PtPdCsGe₂ in I4mm / r2SCAN+rVV10 / total magnetic moment per atom 0.00 μ_B/atom
AlAuKP in P3m1 / r²SCAN / total magnetic moment per atom 0.00 μ_B/atom
Be₂Ca₃F₁₀ in P1̄ / r2SCAN+rVV10 / total magnetic moment per atom 0.00 μ_B/atom
CaMgSi2O6 in P1 / r²SCAN / total magnetic moment per atom 0.00 μ_B/atom
Sc₄Ba₃O₉ in R3̄ / r²SCAN / total magnetic moment per atom 0.00 μ_B/atom
VMgO₃ in Cmcm / r2SCAN+U (remark: the magnetic order is undecided) / total magnetic moment per atom 0.00 μ_B/atom
ScZn₂O₂N in R3̄m / HSE06+D3 / total magnetic moment per atom 0.00 μ_B/atom
ScNiAs in P-62m / r²SCAN / total magnetic moment per atom 0.00 μ_B/atom
Pa₄La in P4/nmm / r²SCAN / total magnetic moment per atom 0.00 μ_B/atom
MgPo in F-43m / r2SCAN+rVV10 / total magnetic moment per atom 0.00 μ_B/atom
InNi₆Sb in I4/mmm / r²SCAN / total magnetic moment per atom 0.12 μ_B/atom
Bi₃YO₄Cl₄ in Pmm2 / r2SCAN+D4 / total magnetic moment per atom 0.00 μ_B/atom
Sc₂Ca₃O₆ in C2/m / r²SCAN / total magnetic moment per atom 0.00 μ_B/atom
FeMnSr₂O₆ in Fm3̄m / r2SCAN+U / total magnetic moment per atom 0.76 μ_B/atom
Rh₂SmCa₂ in C2/m / GGA-PBEsol (remark: 4f moments left out) / total magnetic moment per atom 0.00 μ_B/atom
Rb₂Ge₂O₃ in I2₁3 / r²SCAN / total magnetic moment per atom 0.00 μ_B/atom
VAlSr₂O₆ in Fm3̄m / r2SCAN+rVV10 / total magnetic moment per atom 0.00 μ_B/atom
AlAu₂ in Fm3̄m / r2SCAN+rVV10 / total magnetic moment per atom 0.00 μ_B/atom
fluorite protactinium dioxide / GGA-PBE / total magnetic moment per atom 0.00 μ_B/atom
MoLiNaO₄ in Cmcm / r²SCAN / total magnetic moment per atom 0.00 μ_B/atom
RhTeI in P3m1 / vdW-DF-cx / total magnetic moment per atom 0.00 μ_B/atom
AlPtU in P6̄2m / r²SCAN / total magnetic moment per atom 0.00 μ_B/atom [expt.: saturation moment per atom 0.46 μB (magnetisation along the easy c axis)]
Ta4SiTe4 in Ibam / r²SCAN / total magnetic moment per atom 0.00 μ_B/atom
FeCoP2 in Pmn21 / r²SCAN / total magnetic moment per atom 0.00 μ_B/atom